formula	space group	case	experiment	theory	cell volume per atom [Å3/atom]
In5GaAs2Sb4	#5	-	-	DFT (r2SCAN)	31.8
Pb2Ge2STe3	#160	-	-	DFT (r2SCAN)	29.7
RbK2P	Fm-3m	-	-	DFT-PBEsol	30.9
NaCl-type LiBr	-	-	volume 20.81 Å³/atom (diffraction)	PET-OMAD-S (machine-learned potential)	19.8
ZrZnCu	P-6m2	-	-	DFT (LDA)	14.6
Ag2NiSi	P63/mmc	-	-	r2SCAN+rVV10	15.0
Tl2BaSn2Te4	C2/m	-	-	optB88-vdW	37.7
Sc6Al2CO	#225	-	-	TM	17.4
Ti6Co4CuAg	#139	-	-	MACE-MPA-0 (machine-learned potential)	14.2
HgBe2S2Se	#160	-	-	DFT-PBEsol	18.2
SrThF6	#225	-	-	DFT-PBEsol	24.8
YTaAs	I4/mmm	-	-	DFT-PBEsol	19.9
PdPbF6	#148	-2% equibiaxial strain in (0001)	-	optB88-vdW	15.1
Cu2InAlS4	#121	-4.5% strain applied along the [001] axis	-	DFT-PBEsol	19.1
CdZnO2	#122	-	-	hybrid DFT (HSE06)	13.9
Sc2SnTe4	#65	-	-	r2SCAN+SOC	30.0